Simulation summary

We ran GGA-PBEsol on Al<sub>3</sub>P<sub>2</sub>N (space group Cmc2<sub>1</sub>) and found that its average nearest-neighbor distance around P (CN = 4) is 2.362 Å.
We ran PET-OMat-S (machine-learned potential) on ordered AlAs<sub>0.5</sub>Sb<sub>0.5</sub> (space group P-4m2) and found that its single-crystal elastic constant C44 is 41.96 GPa, its Poisson's ratio (Voigt–Reuss–Hill average) is 0.260, its Vickers hardness (empirical model) is 4.971 GPa, its polycrystalline P-wave velocity is 5.108 km/s, its transverse sound velocity v<sub>t</sub> of the polycrystalline aggregate is 2.910 km/s and its elastic Debye temperature θ<sub>D</sub> is 321.9 K.
When fcc Hf is calculated with GGA-PBE (remark: doubtful: it includes the strain energy of another functional's geometry), the energy with respect to the hexagonal close-packed structure is 70.96 meV/atom.
We ran GGA-PBE on γ-VH<sub>2</sub> and found that its N(E) within ~0.2 eV of E<sub>F</sub> is 0.497 states/eV per atom and its average Fermi velocity is 3.286 10⁵ m/s.
We ran r2SCAN meta-GGA on RuAl (space group P6<sub>3</sub>/mmc) (with the lattice vectors of AgAl) and found that its calculated bandgap is 0.0 eV. In experiments on unstrained RuAl (Pm-3m), the band gap is 0 eV (metallic, no gap).
When TaRuRhAl (space group P4mm) is calculated with PET-OMat-S (machine-learned potential), the polycrystalline shear modulus in the Voigt-Reuss-Hill approximation is 70.82 GPa, the Young's modulus (Voigt–Reuss–Hill average) is 191.0 GPa, the single-crystal elastic constant C11 is 282.1 GPa, the single-crystal elastic constant C12 is 150.6 GPa, the single-crystal elastic constant C13 is 190.4 GPa and the single-crystal elastic constant C33 is 269.0 GPa.
We ran GGA-PBEsol on ordered In<sub>0.5</sub>Al<sub>0.5</sub>N (space group R3m) (+3% isotropic strain within the (0001) plane) and found that its volume per atom is 13 Å³ per atom.
When TiSi<sub>2</sub>C<sub>3</sub> (space group I-4m2) (+2% isotropic strain within the (001) plane) is calculated with GGA-PBEsol, the single-crystal elastic constant C13 is 131.7 GPa, the single-crystal elastic constant C33 is 282.3 GPa, the single-crystal elastic constant C44 is 81.41 GPa, the total energy per atom referenced to zero strain is 8.825 meV/atom, the mean in-plane stress σ<sub>∥</sub> (positive = tensile) is 6.271 GPa and the Poisson's ratio (Voigt–Reuss–Hill average) is 0.293.
We ran PET-OMAD-S (machine-learned potential) on Sr<sub>2</sub>N (space group R-3m) (remark: without LO-TO splitting) and found that its ω<sub>max</sub>(Γ) is 353 cm-1.
We ran WC on cubic LaH<sub>2</sub> (-1% isotropic strain within the (001) plane) and found that its calculated bandgap is 0.0 eV. Experimentally, unstrained LaH2 (Fm-3m) has a band gap of 0 eV (a metal, no gap).
When zinc-blende ZnSe is calculated with PET-OMAD-S (machine-learned potential), the volume per atom is 22 Å³ per atom. Experimentally, it has a volume of 22.55 Å³/atom (diffraction).
When Ni2Al3 (space group P-3m1) (on the lattice of Pt2Al3) is calculated with r2SCAN meta-GGA, the N(E) within ~0.2 eV of E<sub>F</sub> is 0.266 states/eV per atom, the direction-averaged Drude plasma frequency is 4.925 eV, the in-plane Drude plasma frequency is 5.315 eV, the intraband plasma frequency ω<sub>p</sub> (E ∥ c) is 4.034 eV, the (ρλ)_avg over directions is 16.05 10⁻¹⁶ Ω m² and the in-plane ρ<sub>0</sub> × λ (⊥ c) is 13.74 10⁻¹⁶ Ω m².